First-principles data

With SevenNet-l3i5+D3(BJ) (machine-learned potential), we obtain for Mg<sub>2</sub>Hg<sub>2</sub>Se<sub>3</sub>Te [P3m1] (+1% biaxial strain in the (0001) plane) (remark: without LO-TO splitting) a top zone-centre optical mode of 287 cm-1.
Calculations on Na<sub>2</sub>SrPbI<sub>6</sub> [R3] with r²SCAN (remark: without LO-TO splitting) yield a top zone-centre optical mode of 140 cm-1.
With HSE06+D3(BJ), we obtain for tetradymite-type Bi<sub>2</sub>Se<sub>2</sub>Te (-0.75% biaxial strain in the (0001) plane) (remark: without LO-TO splitting) a top zone-centre optical mode of 184 cm-1. In experiments on unstrained Bi2Se2Te (rhombohedral tetradymite-type, R-3m), the highest zone-centre phonon is 159 cm⁻¹ (300 K, polarised micro-Raman).
Calculations on Mg2TiGeSe6 [R3] with r²SCAN (remark: without LO-TO splitting) yield a top zone-centre optical mode of 273 cm-1.
With HSE, we obtain for Cs<sub>4</sub>SiGeS<sub>6</sub> [Cm] (at 8 GPa) (remark: without LO-TO splitting) a top zone-centre optical mode of 625 cm-1.
Calculations on Ag<sub>2</sub>ScInBr<sub>6</sub> [R3] with GGA-PBEsol (remark: without LO-TO splitting) yield a top zone-centre optical mode of 216 cm-1.
With r2SCAN+rVV10, we obtain for GeAs<sub>2</sub>Te<sub>4</sub> [R-3m] (remark: without LO-TO splitting) a top zone-centre optical mode of 200 cm-1.
Calculations on cubic CaGeO3 perovskite [Pm-3m] with r²SCAN (remark: without LO-TO splitting) yield a top zone-centre optical mode of 713 cm-1.
With GGA-PBEsol, we obtain for InVSe<sub>2</sub> [P-6m2] (+2.25% shear strain between [0001] and [1-100]) (remark: without LO-TO splitting) a top zone-centre optical mode of 384 cm-1.
Calculations on ZnRhIn<sub>2</sub> [P4/mmm] with GGA-PBEsol (remark: without LO-TO splitting) yield a top zone-centre optical mode of 180 cm-1.
Calculations on BeHgCdTe<sub>3</sub> [Imm2] with r²SCAN (remark: without LO-TO splitting) yield a top zone-centre optical mode of 422 cm-1.
With r2SCAN+rVV10, we obtain for SnGe3S4 [P3m1] (remark: doubtful: it relaxed to a cell whose proportions differ from the given one's by over 8%; without LO-TO splitting) a top zone-centre optical mode of 357 cm-1.
Calculations on CsK<sub>2</sub>InCl<sub>6</sub> [R3] with HSE (remark: without LO-TO splitting) yield a top zone-centre optical mode of 265 cm-1.
With rev-vdW-DF2, we obtain for boron monoselenide [R-3m] (remark: without LO-TO splitting) a top zone-centre optical mode of 1028 cm-1.
With r²SCAN, we obtain for BAl<sub>2</sub>N<sub>3</sub> [Cmc2<sub>1</sub>] (remark: without LO-TO splitting) a top zone-centre optical mode of 910 cm-1.
With GGA-PBEsol, we obtain for In<sub>2</sub>PdNi [P4/mmm] (+2.25% shear strain between [001] and [100]) (remark: without LO-TO splitting) a top zone-centre optical mode of 197 cm-1.
With rVV10, we obtain for Hf<sub>2</sub>PtS<sub>6</sub> [P-3m1] (-1% uniaxial strain along [11-20]) (remark: without LO-TO splitting) a top zone-centre optical mode of 325 cm-1.
With HSE03, we obtain for MgCd3S3Se [P3m1] (at 2 GPa) (remark: without LO-TO splitting) a top zone-centre optical mode of 332 cm-1.
Calculations on MgY<sub>3</sub>O [Pmmm] with GGA-PBEsol (remark: without LO-TO splitting) yield a top zone-centre optical mode of 372 cm-1.
Calculations on BaRuAs [P4/nmm] with GGA-PBEsol (remark: without LO-TO splitting) yield a top zone-centre optical mode of 269 cm-1.
Calculations on Ga<sub>2</sub>CS [I-42d] (-1.2% biaxial strain in the (100) plane) with GGA-PBEsol (remark: without LO-TO splitting) yield a top zone-centre optical mode of 704 cm-1.
Calculations on Ba2N2Br [C2/c] with PET-MAD-S 1.6 (machine-learned potential) (remark: without LO-TO splitting) yield a top zone-centre optical mode of 1349 cm-1.
Calculations on ε-InSe [P-6m2] (+2.25% shear strain between [1-100] and [0001]) with PET-OMAD-S+D3(BJ) (machine-learned potential) (remark: without LO-TO splitting) yield a top zone-centre optical mode of 229 cm-1. As measured, unstrained InSe (P-6m2) has a highest zone-centre phonon of 226 cm⁻¹ (Raman scattering).
With PET-OMAD-S (machine-learned potential), we obtain for kesterite copper zinc tin sulfide (+1.2% biaxial strain in the (001) plane) (remark: without LO-TO splitting) a top zone-centre optical mode of 329 cm-1. Measurements on unstrained Cu2ZnSnS4 (I-4) find a highest zone-centre phonon of 352 cm⁻¹ (single crystal, polarised Raman scattering).